Simulation summary

At the DFT (PBEsol) level, Sc$_6$As$_4$TeS (space group C2/m) (+1% strain applied along the [001] axis) shows a mean atomic volume of 20.2 Å³/atom.

At the r2SCAN meta-GGA level, Pb$_2$Cd$_3$SeTe$_4$ (space group I4mm) shows a mean atomic volume of 30.0 Å³/atom.

At the r2SCAN meta-GGA level, CrGa (space group Pm$\bar{3}$m) shows a mean atomic volume of 14.7 Å³/atom. As measured, CrGa (R-3m) has a volume of 13.78 Å³/atom (diffraction).

According to DFT (PBEsol), Zn$_2$CdTe$_3$ (space group Cmc2$_1$) has a mean atomic volume of 29.9 Å³/atom.

At the DFT (PBEsol) level, In$_4$Al$_2$P$_3$As$_3$ (space group P3m1) shows a mean atomic volume of 25.0 Å³/atom.

At the r2SCAN+D3(BJ) level, SbPTe$_3$ (space group C2/m) shows a mean atomic volume of 30.4 Å³/atom.

At the r2SCAN meta-GGA level, BaWN$_3$ (space group C2/m) shows a mean atomic volume of 16.9 Å³/atom.

At the HSE06 hybrid DFT level, ZrCoSi (space group Pnma) (under biaxial strain of +1.5% in the (100) plane) shows a mean atomic volume of 14.8 Å³/atom.

According to PET-MAD-S 1.6 (machine-learned potential), LiNbIrAl (space group P$\bar{4}$2m) (under biaxial strain of +1.6% in the (100) plane) has a mean atomic volume of 14.8 Å³/atom.

At the PET-OMat-S (machine-learned potential) level, FePd$_4$Ni$_4$ (space group C2/m) shows a mean atomic volume of 13.0 Å³/atom.

According to MS-PBEl, InSbTe$_2$ (space group C2/m) has a mean atomic volume of 37.9 Å³/atom.

At the PBEsol+D3(BJ) level, InGaS2Se (space group Cmc21) shows a mean atomic volume of 22.0 Å³/atom.

According to r2SCAN meta-GGA, TiCr3C2N2 (space group C2/m) has a mean atomic volume of 8.6 Å³/atom.

According to r2SCAN meta-GGA, InGa$_5$P$_2$Sb$_4$ (space group P3m1) (P = 2 GPa) has a mean atomic volume of 26.0 Å³/atom.

At the r2SCAN meta-GGA level, YFeGe$_2$ (space group Cmcm) shows a mean atomic volume of 17.8 Å³/atom.

According to PET-OMat-S (machine-learned potential), SmS$_2$ (space group P2$_1$/c) has a mean atomic volume of 21.3 Å³/atom.

At the r2SCAN meta-GGA level, MgHg4S5 (space group P63mc) shows a mean atomic volume of 25.5 Å³/atom.

According to DFT (PBEsol), VMo$_7$ (space group P4/mmm) has a mean atomic volume of 15.0 Å³/atom.

At the r2SCAN meta-GGA level, G-phase MnAl$_{12}$ (-1.5% strain applied along the [111] axis) shows a mean atomic volume of 15.5 Å³/atom.

At the MS-B86bl level, LaPt$_2$Al$_2$ (space group P4/nmm) shows a mean atomic volume of 19.4 Å³/atom.

According to r2SCAN meta-GGA, Ba$_2$CaCu$_2$Tl$_2$O$_8$ (space group I4/mmm) (+2.4% strain applied along the [100] axis) has a mean atomic volume of 14.9 Å³/atom. In the lab, unstrained Ba2CaCu2Tl2O8 (I4/mmm) shows a volume of 14.52 Å³/atom (diffraction).

At the MACE-MPA-0 (machine-learned potential) level, MnZnGa$_4$O$_8$ (space group F$\bar{4}$3m) (under biaxial strain of +2% in the (111) plane) shows a mean atomic volume of 11.4 Å³/atom.

At the PET-OMat-S (machine-learned potential) level, Zn3Al2S5Se (space group R3) (+2% biaxial strain in the (0001) plane) shows a mean atomic volume of 22.5 Å³/atom.

According to DFT (PBEsol), GaVO$_4$ (space group Cmcm) has a mean atomic volume of 11.5 Å³/atom.